Calculated properties

Compound & System & Functional & Volume per atom [Å^3/atom] & measured \\
\hline
α-tetrafluoromethane & at 1 GPa & r2SCAN+D4 & 11.4 & CF4 (C2/c) at ambient pressure: volume = 13.32 Å³/atom (diffraction) \\